Computed values

| Crystal | Space group | Case | Method | Result | experimental value |
|---|---|---|---|---|---|
| SrCaAg2 | P4/mmm | yttrium atom occupying a strontium lattice site (Y_Sr), sublattice concentration 1/8 | PBEsol | substitutional energy -0.01 eV | - |
| scheelite-type NaReO4 | - | - | r2SCAN | theoretical E_gap 3.85 eV | - |
| In6ReO12 | R-3 | - | HISS | theoretical highest occupied to lowest unoccupied eigenvalue gap 2.085 eV; maximum site-projected spin moment 0.572 μ_B | - |
| Ba2AuO2Br(11-20) slab | R-3m | t_film = 8.6 Å | HSE06 | mean NN distance 2.361 Å; separation of the film's two opposite outermost atomic planes 6.734 Å; minimum interatomic distance 1.987 Å | - |
| GaNbO4 | P2/c | - | PBEsol | G_H 78.54 GPa; Hill-averaged Young's modulus 208.9 GPa; ν_VRH 0.330; longitudinal acoustic velocity (polycrystalline average) 7.226 km s⁻¹; polycrystalline transverse sound velocity 3.641 km s⁻¹ | - |
| NbRu6Al5 | Immm | (001) surface, 6.4 Å film | r2SCAN | density of states within about 0.2 eV of the Fermi energy 0.716 states/eV per atom | - |
| VTe2 | R3m | - | r2SCAN+D3(BJ) | average volume per atom 25.8 Å³ per atom | VTe2 (C2/m): volume 24.47 Å³/atom (diffraction) |
| Ba2CuSn3 | Fmmm | - | LDA | density of states within about 0.4 eV of the Fermi energy 0.423 states/eV per atom | - |